Simulation summary

With r2SCAN, we obtain for monoclinic Co$_{3}$Sc$_{6}$AsP$_{2}$ (C2, No. 5) (at p = 10 GPa) an a-axis length of 8.238 angstrom, a unit cell dimension b of 9.564 angstrom, a c of 5.103 angstrom, a ρ$_{calc}$ of 5.204 g/cc, a ⟨d$_{NN}$⟩ of 2.474 angstrom and a d$_{min}$(Sc–first shell) of 2.579 angstrom.

Calculations on SnGe2C3Si2 (P1) with HSE06 yield an a-axis length of 4.866 angstrom, a unit cell dimension b of 4.876 angstrom, a c of 5.820 angstrom, a ρ$_{calc}$ of 5.208 g/cc, a ⟨d$_{NN}$⟩ of 2.005 angstrom and a d$_{min}$(Si–first shell) of 1.903 angstrom.

With r2SCAN, we obtain for a 2D form of hafnium disulfide an a-axis length of 3.639 angstrom, a ⟨d$_{NN}$⟩ of 2.541 angstrom and a thickness excluding van der Waals radii of 2.859 angstrom.

Calculations on tetragonal AlInZrHf (P4mm, No. 99) with r2SCAN yield an a-axis length of 3.054 angstrom, a c of 8.688 angstrom, a ρ$_{calc}$ of 8.433 g/cc and a ⟨d$_{NN}$⟩ of 2.969 angstrom.

With HSE06, we obtain for cubic silicon nitride (biaxial ε$_{∥}$ = +1.5%, (111) plane) an a-axis length of 7.777 angstrom, a ρ$_{calc}$ of 3.963 g/cc, a ⟨d$_{NN}$⟩ of 1.812 angstrom, a d$_{min}$(Si–first shell) of 1.769 angstrom, a longest Si–neighbour distance in the first coordination sphere of 1.890 angstrom and a strain along the (111) plane normal of -0.325 %. As measured, unstrained Si3N4 (cubic spinel (c-Si3N4), Fd-3m) has a = 7.732 Å (0 K, synchrotron x-ray powder diffraction). As measured, unstrained Si3N4 (γ (cubic spinel), Fd-3m) has a density of 4.012 g/cm³ (polycrystal).

Calculations on monoclinic Pd$_{3}$Cu$_{2}$AuPt$_{2}$ (C2/m, No. 12) (+1.2% axial strain in the [010] direction) with r2SCAN yield an a-axis length of 7.714 angstrom, a unit cell dimension b of 7.892 angstrom, a c of 5.418 angstrom, a ρ$_{calc}$ of 14.61 g/cc, a ⟨d$_{NN}$⟩ of 2.709 angstrom and a d$_{min}$(Pd–first shell) of 2.709 angstrom.

Calculations on tetragonal Sn$_{2}$GePb (I$\bar{4}$2d, No. 122) (-0.75% axial strain in the [001] direction) with r2SCAN yield an a-axis length of 6.472 angstrom, a c of 12.69 angstrom, a ρ$_{calc}$ of 6.465 g/cc, a ⟨d$_{NN}$⟩ of 2.730 angstrom, a d$_{min}$(Pb–first shell) of 2.906 angstrom and a longest Pb–neighbour distance in the first coordination sphere of 2.906 angstrom.

With PBEsol, we obtain for Fe2Co3Pt (P-3m1) (-2.4% uniaxial strain along [0001]) an a-axis length of 4.027 angstrom, a c of 4.891 angstrom, a ρ$_{calc}$ of 11.69 g/cc, a ⟨d$_{NN}$⟩ of 2.372 angstrom, a d$_{min}$(Co–first shell) of 2.335 angstrom and a longest Co–neighbour distance in the first coordination sphere of 2.707 angstrom.

Calculations on tetragonal carbon dioxide (P4$_{2}$/mnm, No. 136) (at p = 0.5 GPa) with HSE06+D3 (remark: doubtful: two programs disagree under rVV10) yield an a-axis length of 4.253 angstrom.

With PBEsol, we obtain for orthorhombic Al$_{2}$Pt$_{2}$CoCrTi$_{2}$ (Pmmm, No. 47) (+0.75% axial strain in the [100] direction) an a-axis length of 4.187 angstrom, a unit cell dimension b of 4.274 angstrom, a c of 6.079 angstrom, a ρ$_{calc}$ of 9.933 g/cc, a ⟨d$_{NN}$⟩ of 2.579 angstrom and a d$_{min}$(Al–first shell) of 2.572 angstrom.

With r2SCAN, we obtain for Mn2Hf3Si4 (C2/m) (+2.25% biaxial strain in the (001) plane) an a-axis length of 9.858 angstrom, a unit cell dimension b of 4.071 angstrom, a c of 7.453 angstrom, a ρ$_{calc}$ of 8.975 g/cc, a ⟨d$_{NN}$⟩ of 2.422 angstrom and a d$_{min}$(Mn–first shell) of 2.256 angstrom.

Calculations on monoclinic C$_{6}$H$_{11}$I$_{3}$N$_{2}$O (P2$_{1}$/c, No. 14) with PBEsol yield an a-axis length of 7.379 angstrom, a unit cell dimension b of 15.22 angstrom, a c of 11.62 angstrom, a ρ$_{calc}$ of 2.601 g/cc, a ⟨d$_{NN}$⟩ of 1.343 angstrom and an angle β between the conventional lattice vectors a and c of 96.43 deg. Measurements on it find a = 7.165, b = 15.559, c = 11.32 Å (single crystal, 150 K, single-crystal X-ray diffraction, on the paper's own axes).

Calculations on orthorhombic MoW$_{5}$Ta (Fmm2, No. 42) (biaxial ε$_{∥}$ = -3%, (001) plane) with r2SCAN yield an a-axis length of 3.083 angstrom, a unit cell dimension b of 4.376 angstrom, a c of 32.31 angstrom, a ρ$_{calc}$ of 18.23 g/cc, a ⟨d$_{NN}$⟩ of 2.676 angstrom and a d$_{min}$(Ta–first shell) of 2.676 angstrom.

Calculations on rhombohedral HgRb$_{2}$Cs$_{2}$Sb$_{2}$ (R$\bar{3}$m, No. 166) (biaxial ε$_{∥}$ = -2%, (0001) plane) with HSE06 yield an a-axis length of 6.275 angstrom, a c of 31.97 angstrom, a ρ$_{calc}$ of 4.025 g/cc, a ⟨d$_{NN}$⟩ of 3.341 angstrom, a d$_{min}$(Sb–first shell) of 2.671 angstrom and a longest Sb–neighbour distance in the first coordination sphere of 2.671 angstrom.

With r2SCAN, we obtain for rhombohedral AgI$_{3}$ (R$\bar{3}$m, No. 166) (at p = 6 GPa) an a-axis length of 4.069 angstrom, a ρ$_{calc}$ of 6.229 g/cc, a ⟨d$_{NN}$⟩ of 2.873 angstrom, a d$_{min}$(I–first shell) of 2.870 angstrom, a longest I–neighbour distance in the first coordination sphere of 2.884 angstrom and a ΔV/V$_{0}$ of -18.08 %.

Calculations on fluorite-type In$_{2}$Au (+1.5% axial strain in the [111] direction) with r2SCAN yield an a-axis length of 6.582 angstrom, a ρ$_{calc}$ of 9.941 g/cc, a ⟨d$_{NN}$⟩ of 2.845 angstrom, a d$_{min}$(In–first shell) of 2.845 angstrom, a longest In–neighbour distance in the first coordination sphere of 2.866 angstrom and an average strain perpendicular to the loading direction of -0.614 %. Experimentally, unstrained In2Au (C1 (fluorite or antifluorite type), Fm-3m) has a = 6.5 Å. Experimentally, unstrained In2Au (Fm-3m) has a density of 10.3 g/cm³.

With PBEsol, we obtain for Gd2CN2O2 (P-3m1) (-0.8% biaxial strain in the (0001) plane) an a-axis length of 3.724 angstrom, a c of 8.219 angstrom, a ρ$_{calc}$ of 6.500 g/cc, a ⟨d$_{NN}$⟩ of 1.810 angstrom, a d$_{min}$(Gd–first shell) of 2.242 angstrom and a longest Gd–neighbour distance in the first coordination sphere of 2.567 angstrom. Measurements on unstrained Gd2CN2O2 (P-3m1) find a = 3.781 Å (powder X-ray diffraction).

Calculations on rhombohedral CuRb$_{4}$CsSb$_{2}$ (R$\bar{3}$m, No. 166) with HSE06 yield an a-axis length of 6.259 angstrom, a c of 29.32 angstrom, a ρ$_{calc}$ of 3.915 g/cc, a ⟨d$_{NN}$⟩ of 3.289 angstrom, a d$_{min}$(Cu–first shell) of 2.510 angstrom and a longest Cu–neighbour distance in the first coordination sphere of 2.510 angstrom.

Calculations on orthorhombic Pd$_{3}$BaGe (Imma, No. 74) with r2SCAN yield an a-axis length of 5.775 angstrom, a unit cell dimension b of 9.393 angstrom, a c of 8.034 angstrom, a ρ$_{calc}$ of 8.066 g/cc and a ⟨d$_{NN}$⟩ of 2.635 angstrom.

Calculations on tetragonal HgPb$_{4}$Te$_{5}$ (I4/mmm, No. 139) (biaxial ε$_{∥}$ = +2%, (001) plane) with r2SCAN yield an a-axis length of 4.675 angstrom, a c of 31.92 angstrom, a ρ$_{calc}$ of 7.937 g/cc, a ⟨d$_{NN}$⟩ of 3.112 angstrom, a d$_{min}$(Pb–first shell) of 3.099 angstrom and a longest Pb–neighbour distance in the first coordination sphere of 3.348 angstrom.

With PBEsol, we obtain for TlTaF6 (R-3) an a-axis length of 6.166 angstrom, a c of 16.68 angstrom, a ρ$_{calc}$ of 4.530 g/cc and a ⟨d$_{NN}$⟩ of 2.022 angstrom.

Calculations on MnIr3Al2 (P-3m1) (at 15 GPa) with PBEsol yield an a-axis length of 4.160 angstrom, a c of 5.097 angstrom, a ρ$_{calc}$ of 14.90 g/cc, a ⟨d$_{NN}$⟩ of 2.538 angstrom, a d$_{min}$(Mn–first shell) of 2.548 angstrom and a longest Mn–neighbour distance in the first coordination sphere of 2.554 angstrom.

Calculations on CdO (Fm-3m) with r2SCAN yield an a-axis length of 4.724 angstrom, a ρ$_{calc}$ of 8.088 g/cc, a ⟨d$_{NN}$⟩ of 2.362 angstrom, a d$_{min}$(O–first shell) of 2.362 angstrom and a longest O–neighbour distance in the first coordination sphere of 2.362 angstrom. Measurements on it find a = 4.69 Å (sodium chloride structure, 298 K) and a density of 8.15 g/cm³ (293 K, crystalline).

With PBEsol, we obtain for cubic Au$_{2}$MnLi (Fm$\bar{3}$m, No. 225) (all spins aligned parallel) an a-axis length of 6.218 angstrom, a ρ$_{calc}$ of 12.59 g/cc and a ⟨d$_{NN}$⟩ of 2.692 angstrom.

With HSE06+D3, we obtain for C2F6Hg2O6Se2 (P-1) (at 1.5 GPa) an a-axis length of 5.143 angstrom, a unit cell dimension b of 5.389 angstrom, a c of 9.737 angstrom, a ρ$_{calc}$ of 4.951 g/cc, a ⟨d$_{NN}$⟩ of 1.554 angstrom and a mean bond length between the Se site and its 3 nearest neighbours of 1.628 angstrom.

Calculations on triclinic C$_{20}$H$_{17}$ClN$_{2}$O$_{4}$ (P1, No. 1) (at p = 2 GPa) with HSE06+D3 yield an a-axis length of 5.242 angstrom, a unit cell dimension b of 8.846 angstrom, a c of 9.100 angstrom, a ρ$_{calc}$ of 1.646 g/cc, a ⟨d$_{NN}$⟩ of 1.157 angstrom and a d$_{min}$(H–first shell) of 1.028 angstrom. In experiments on C20H17ClN2O4 (P1), a = 5.711, b = 9.011, c = 9.451 Å (single crystal, 296 K, single-crystal X-ray diffraction, on the paper's own axes).

With HSE06+D3, we obtain for hexagonal copper(I) cyanide (P6mm, No. 183) (remark: doubtful: two programs disagree under rev-vdW-DF2) an a-axis length of 3.602 angstrom.

With r2SCAN+D3(BJ), we obtain for triclinic C$_{7}$H$_{10}$O$_{5}$ (P1, No. 1) (remark: doubtful) an a-axis length of 5.047 angstrom and a c of 7.345 angstrom.

With r2SCAN, we obtain for niobium gallium carbide MAX phase an a-axis length of 3.138 angstrom, a c of 13.55 angstrom, a ρ$_{calc}$ of 7.690 g/cc, a ⟨d$_{NN}$⟩ of 2.345 angstrom, a d$_{min}$(C–first shell) of 2.186 angstrom and a longest C–neighbour distance in the first coordination sphere of 2.186 angstrom. In the lab, Nb2GaC (P63/mmc) shows a = 3.13, c = 13.56 Å and a density of 7.73 g/cm³.

Calculations on rhombohedral BiCaSeS (R3m, No. 160) with r2SCAN yield an a-axis length of 4.431 angstrom, a c of 18.64 angstrom, a ρ$_{calc}$ of 5.660 g/cc and a ⟨d$_{NN}$⟩ of 2.964 angstrom.

With r2SCAN, we obtain for trigonal Al$_{4}$Ga$_{3}$BN$_{8}$ (P3m1, No. 156) an a-axis length of 3.080 angstrom, a c of 19.99 angstrom, a ρ$_{calc}$ of 4.449 g/cc and a ⟨d$_{NN}$⟩ of 1.841 angstrom.

With PBEsol, we obtain for rhombohedral CrVO$_{2}$ (R$\bar{3}$m, No. 166) (all spins aligned parallel) an a-axis length of 2.748 angstrom, a c of 18.53 angstrom, a ρ$_{calc}$ of 5.548 g/cc and a ⟨d$_{NN}$⟩ of 1.918 angstrom.